Formula & Symmetry & System & Method & Remark & Result & experiment \\
\hline
CoCO3 & R-3c & neutral O vacancy, 40-atom cell & HSE & doubtful & theoretical widest gap in the density of states around E$_{F}$ 3.669 eV & - \\
trigonal Na$_{3}$ClI$_{2}$ & P$\bar{3}$m1 & - & HSE & - & theoretical widest gap in the density of states around E$_{F}$ 4.340 eV; theoretical ε(lowest unoccupied) − ε(highest occupied) 4.340 eV & - \\
rhombohedral Li$_{7}$TaO$_{6}$ & R3 & Ni$_{Li}$ defect (site 3 of 3), x_Ni = 7.14% & HSEsol & doubtful & theoretical widest gap in the density of states around E$_{F}$ 3.440 eV & - \\
tetragonal MgPbO$_{2}$ & P4/nmm & - & HSE & - & theoretical widest gap in the density of states around E$_{F}$ 2.820 eV; theoretical ε(lowest unoccupied) − ε(highest occupied) 2.820 eV & - \\
2H-WS$_{2}$ & P6$_{3}$/mmc & Ga$_{W}$ defect, biaxial ε$_{∥}$ = +4.5% on (0001), doping level 1/8 & PBE+D3(BJ) & doubtful & theoretical widest gap in the density of states around E$_{F}$ 0.367 eV & undoped WS2 (P63/mmc): band gap = 1.4 eV (bulk, indirect) \\
monoclinic Hf$_{2}$GeSiO$_{8}$ & C2 & La$_{Hf}$ defect (site 2 of 2), site fraction 1/4 & r²SCAN & - & theoretical widest gap in the density of states around E$_{F}$ 4.672 eV; theoretical ε(lowest unoccupied) − ε(highest occupied) 0.000 eV & - \\
orthorhombic MgZn$_{2}$O$_{3}$ & Pmm2 & Vac$_{O}$ (q = 0) defect (site 4 of 4), 24 atoms/cell & PBEsol+U+D3(BJ) & - & theoretical widest gap in the density of states around E$_{F}$ 1.154 eV; theoretical ε(lowest unoccupied) − ε(highest occupied) 1.154 eV & MgZn2O3 (alloy, P63mc): band gap = 3.99 eV (film, optical transmission) \\
rhombohedral MgCdS$_{2}$ & R$\bar{3}$m & - & r²SCAN & - & theoretical widest gap in the density of states around E$_{F}$ 1.934 eV; theoretical ε(lowest unoccupied) − ε(highest occupied) 1.934 eV & - \\
cubic GaP & - & Sb$_{P}$ defect, site fraction 1/16 & HSE06@PBE & - & theoretical widest gap in the density of states around E$_{F}$ 1.977 eV; theoretical ε(lowest unoccupied) − ε(highest occupied) 1.977 eV & GaP (F-43m): band gap = 2.25 eV (p-type) \\
rhombohedral CdZn$_{5}$O$_{6}$ & R3 & - & mBJ & - & theoretical widest gap in the density of states around E$_{F}$ 2.239 eV; theoretical ε(lowest unoccupied) − ε(highest occupied) 2.239 eV & - \\
cubic SnGe$_{5}$N$_{8}$ & F$\bar{4}$3m & - & GGA-PBEsol & - & theoretical widest gap in the density of states around E$_{F}$ 1.372 eV; theoretical ε(lowest unoccupied) − ε(highest occupied) 1.372 eV & - \\
tetragonal K$_{2}$PdBr$_{4}$ & P4/mmm & Se$_{Br}$ defect, site fraction 1/16 & GGA-PBE & - & theoretical widest gap in the density of states around E$_{F}$ 0.499 eV; theoretical ε(lowest unoccupied) − ε(highest occupied) 0.132 eV & undoped K2PdBr4 (P4/mmm): optical gap = 1.82 eV (single crystal, 8 K, optical absorption) \\
trigonal Cd$_{3}$SeTe$_{2}$ & P3m1 & Vac$_{Se}$ (q = 0) defect, 24 atoms/cell & PBE+D3 & - & theoretical widest gap in the density of states around E$_{F}$ 0.934 eV; theoretical ε(lowest unoccupied) − ε(highest occupied) 0.934 eV & - \\
trigonal Mg$_{3}$Zn$_{3}$S$_{5}$Se & P3m1 & Ga$_{Zn}$ defect (site 1 of 3), site fraction 1/12 & PBEsol0 & - & theoretical widest gap in the density of states around E$_{F}$ 1.903 eV; theoretical ε(lowest unoccupied) − ε(highest occupied) 0.000 eV & - \\
monoclinic MgCdZn$_{4}$O$_{6}$ & Cm & Cd$_{Zn}$ (q = 0) defect (site 2 of 4), 36 atoms/cell & PW91 & - & theoretical widest gap in the density of states around E$_{F}$ 0.840 eV; theoretical ε(lowest unoccupied) − ε(highest occupied) 0.840 eV & - \\
triclinic Li$_{4}$SiO$_{4}$ & P$\bar{1}$ & - & GGA-PBEsol & - & theoretical widest gap in the density of states around E$_{F}$ 4.731 eV; theoretical ε(lowest unoccupied) − ε(highest occupied) 4.731 eV & - \\
rhombohedral Al$_{7}$Te$_{10}$ & R32 & Si$_{Al}$ defect (site 3 of 3), site fraction 1/14 & PBE+D3(BJ) & doubtful: the moment doesn't fit the electron count, so bands are partly filled on this k-mesh & theoretical widest gap in the density of states around E$_{F}$ 0.968 eV; theoretical ε(lowest unoccupied) − ε(highest occupied) 0.000 eV & - \\
trigonal Ga$_{4}$TeSe$_{2}$S & P3m1 & - & PBE+D3(BJ) & - & theoretical widest gap in the density of states around E$_{F}$ 0.357 eV; theoretical ε(lowest unoccupied) − ε(highest occupied) 0.357 eV & - \\
AlBAs2 & P-4m2 & Si substituting for Al (site 1 of 2), 8.33% Si & GGA-PBEsol & - & theoretical widest gap in the density of states around E$_{F}$ 0.232 eV; theoretical ε(lowest unoccupied) − ε(highest occupied) 0.000 eV & - \\
tetragonal Zn$_{2}$TiO$_{4}$ & P4$_{3}$22 & Zr$_{Ti}$ defect, site fraction 1/4 & HSE03 & - & theoretical widest gap in the density of states around E$_{F}$ 3.932 eV; theoretical ε(lowest unoccupied) − ε(highest occupied) 3.932 eV & undoped Zn2TiO4 (cubic inverse spinel, Fd-3m): optical gap = 3.44 eV (direct Tauc plot, phase assigned within multiphase powder, diffuse reflectance Tauc plot) \\
monoclinic GeSi$_{2}$N$_{4}$ & Pm & Vac$_{Ge}$ (q = 0) defect (site 2 of 2), 28 atoms/cell & r²SCAN+D3(BJ) & - & theoretical widest gap in the density of states around E$_{F}$ 2.631 eV; theoretical ε(lowest unoccupied) − ε(highest occupied) 0.018 eV & - \\
rhombohedral Sc$_{3}$In$_{2}$N$_{5}$ & R$\bar{3}$m & Sc$_{In}$ (q = 0) defect, 30 atoms/cell & HSE & - & theoretical widest gap in the density of states around E$_{F}$ 2.282 eV; theoretical ε(lowest unoccupied) − ε(highest occupied) 2.282 eV & - \\
rhombohedral BiFeO$_{3}$ & R3c & Vac$_{Bi}$ (q = 0) defect, 40 atoms/cell & HSE & - & theoretical widest gap in the density of states around E$_{F}$ 1.186 eV; theoretical ε(lowest unoccupied) − ε(highest occupied) 0.068 eV; total magnetization of the cell 1 Bohr magnetons; maximum atom-resolved spin moment 3.928 Bohr magnetons & - \\
zinc-blende CdSe & - & - & HSE06@PBE & - & theoretical widest gap in the density of states around E$_{F}$ 1.312 eV; theoretical ε(lowest unoccupied) − ε(highest occupied) 1.312 eV & band gap = 1.7 eV (sphalerite, 300 K, direct) \\
wurtzite CuH & - & O$_{i}$ (q = 0) defect, 48 atoms/cell & PBE+D3(BJ) & - & theoretical widest gap in the density of states around E$_{F}$ 0.733 eV; theoretical ε(lowest unoccupied) − ε(highest occupied) 0.733 eV & - \\
monoclinic Bi$_{2}$Ti$_{4}$O$_{11}$ & C2/m & - & LDA+U & - & theoretical widest gap in the density of states around E$_{F}$ 2.367 eV; theoretical ε(lowest unoccupied) − ε(highest occupied) 2.367 eV & Bi2Ti4O11 (monoclinic, C2/c): optical gap = 3.24 eV (powder, UV-Vis diffuse reflectance) \\
orthorhombic Sc$_{2}$In$_{2}$AlN$_{5}$ & Imm2 & Sc$_{In}$ (q = 0) defect (site 2 of 2), 30 atoms/cell & GGA-PBEsol & - & theoretical widest gap in the density of states around E$_{F}$ 1.403 eV; theoretical ε(lowest unoccupied) − ε(highest occupied) 1.403 eV & - \\
monoclinic SnGe$_{2}$SeTe$_{2}$ & Cm & - & HSE & - & theoretical widest gap in the density of states around E$_{F}$ 0.623 eV; theoretical ε(lowest unoccupied) − ε(highest occupied) 0.623 eV & - \\
trigonal W$_{2}$S$_{3}$Se & P3m1 & - & PBE+D3(BJ) & - & theoretical widest gap in the density of states around E$_{F}$ 0.655 eV; theoretical ε(lowest unoccupied) − ε(highest occupied) 0.655 eV & - \\
LiBiCl6 & R-3 & Na substituting for Li, 1 in 4 & GGA-PBE & - & theoretical widest gap in the density of states around E$_{F}$ 4.230 eV; theoretical ε(lowest unoccupied) − ε(highest occupied) 0.515 eV & - \\
beta-Y$_{2}$Si$_{2}$O$_{7}$ & C2/m & Vac$_{Si}$ (q = 0) defect, 33 atoms/cell & PBEsol0 & doubtful & theoretical widest gap in the density of states around E$_{F}$ 3.516 eV & - \\
trigonal WMoSeTe$_{3}$ & P3m1 & O$_{i}$ (q = 0) defect, 24 atoms/cell & GGA-PBE & - & theoretical widest gap in the density of states around E$_{F}$ 0.280 eV; theoretical ε(lowest unoccupied) − ε(highest occupied) 0.280 eV & - \\